Mg2BeCd3Se6 (P3m1) was studied in rSCAN (remark: doubtful: it includes the strain energy of another functional's geometry), where its formation energy from the elements equals -0.96 eV atom⁻¹.
Within EAM (force field), Cu7Al (I4/mmm) is found to have a volume of 12.5 Å³ per atom.
TiCo2As2 (P-3m1) was studied in r²SCAN+rVV10, where its near-Fermi-level density of states (DOS, window half-width ≈ 0.2 eV) equals 0.738 states/eV per atom.
Within r2SCAN, UIrAl (P-62m) (remark: doubtful) is found to have a formation energy from the elements of -0.80 eV atom⁻¹.
Ge3Sn3S4Se2 (C2/m) was studied in PET-MAD-S 1.6 (machine-learned potential), where its Voigt–Reuss–Hill shear modulus equals 27.43 GPa, its Young's modulus E in the Hill approximation equals 67.51 GPa, its ν (Hill average) equals 0.231, its v_L (polycrystal) equals 3.933 km/s, its transverse wave speed c_T in a polycrystalline solid equals 2.327 km/s and its Debye temperature from elastic constants equals 267.9 K.
Within PBEsol, Mg3WN4 (C2/m) (-0.5% biaxial strain in the (001) plane) is found to have a CBM effective mass of 1.11 m₀.
Within r²SCAN-L, TaCoPtAl (F-43m) is found to have a volume of 14.8 Å³ per atom.
ordered Cd0.375Hg0.625O (P1) was studied in HSE06+D3(BJ), where its calculated smallest valence-to-conduction band gap at the same k-point equals 1.589 eV.
Within HSE06, MgCd4S3Te2 (R3m) (-1.5% uniaxial strain along [0001]) is found to have a calculated smallest valence-to-conduction band gap at the same k-point of 1.115 eV, an E(ε) − E(0) of 1.386 meV/atom and a uniaxial stress σ (positive in tension) of -0.930 GPa.
TaNiGe (P4/nmm) was studied in LDA, where its volume equals 13.7 Å³ per atom.
Ni5Ag3 (Fmmm) (uniaxial [100] strain of -3.6%) was studied in EAM (force field), where its E(ε) − E(0) equals 5.576 meV/atom and its uniaxial stress σ (positive in tension) equals -3.975 GPa.
Within r2SCAN, Pd9SnPb2 (P-3m1) is found to have a near-Fermi-level density of states (DOS, window half-width ≈ 0.4 eV) of 0.450 states/eV per atom.
Within DD-RSH-CAM, Sn2O3H2 (R-3) is found to have a calculated smallest valence-to-conduction band gap at the same k-point of 5.271 eV and a median photon energy of the optical transitions of 11.83 eV.
HfRh5Ni2 (I4/mmm) was studied in PET-OMat-S (machine-learned potential), where its volume equals 14.0 Å³ per atom.
Within r²SCAN0, LiCuZnHfS4 (P222) (uniaxial [010] strain of +1%) is found to have a calculated band-gap energy of 3.45 eV.
Ba2Sr2LiZn (Amm2) was studied in PBEsol, where its volume equals 41.0 Å³ per atom.
Experimentally, PdSe2 (Pbca) at ambient pressure has a volume of 21.20 Å³/atom (diffraction). cubic PdSe2 (pressurized to 15 GPa) was studied in r2SCAN, where its volume equals 17.9 Å³ per atom.
ordered ScHf0.5Zr1.5Zn3 (I4mm) was studied in r2SCAN, where its near-Fermi-level density of states (DOS, window half-width ≈ 0.4 eV) equals 0.651 states/eV per atom.
Co3Cu3Sn2 (Pmmm) (+2% [010] uniaxial strain, lateral dimensions fixed) was studied in PBEsol, where its nearest-neighbor distance averaged over all atoms equals 2.604 Å, its minimum first-shell coordination distance d_min of Sn equals 2.612 Å and its maximum first-shell Sn–neighbour separation r_max equals 2.694 Å.
Cd3PbS3Se (Amm2) was studied in HSE06, where its calculated band-gap energy equals 1.61 eV.
Within PBEsol, Mg4SSe2Te (C2) is found to have a ΔE vs. P-4m2 order of -1.265 meV/atom.
Cr3Mo3Ge2 (R32) was studied in PET-OMat-S (machine-learned potential), where its formation energy from the elements equals -0.07 eV atom⁻¹.
Within r2SCAN, Au5Ni4 (C2/m) (magnetic ordering: ferromagnetic) (remark: doubtful) is found to have a net magnetic moment μ of 0.18 μB per atom.
C4Cl3CoO4Si (R3) (pressurized to 3 GPa) was studied in r²SCAN+D3(BJ), where its volume equals 15.9 Å³ per atom.
Within r2SCAN, CoNiW2P4 (P-3m1) (pressurized to 4.5 GPa) is found to have a near-Fermi-level density of states (DOS, window half-width ≈ 0.2 eV) of 0.301 states/eV per atom.
FeSCl7 (P1) was studied in PET-OMat-S+D3(BJ) (machine-learned potential), where its volume equals 26.2 Å³ per atom.
In experiments on unstrained Cr2Se3 (R-3), the volume is 19.49 Å³/atom (diffraction). Cr2Se3 (P-31c) (+3% (0001) biaxial strain) was studied in PBEsol, where its volume equals 20.0 Å³ per atom.
Within LDA, C16H4Cl4N4 (P-1) (remark: doubtful: it includes the strain energy of another functional's geometry) is found to have a formation energy from the elements of 0.06 eV atom⁻¹.
Within BEEF-vdW, Cs2BaZn2Te4 (C2/m) is found to have a bulk modulus B of 15 GPa.
ordered Sn2PbS0.5Te2.5 (P3m1) (uniaxial [11-20] strain of -1.5%) was studied in PBEsol, where its E(ε) − E(0) equals 1.045 meV/atom and its uniaxial stress σ (positive in tension) equals -0.749 GPa.
Within SevenNet-0 (machine-learned potential), Y2Pd12BiAs (I4/mmm) is found to have a volume of 17.3 Å³ per atom.
BaLuCuS2Se (Cmcm) (fixed BaLaCuS2Se cell) was studied in HSE06, where its calculated band-gap energy equals 2.16 eV.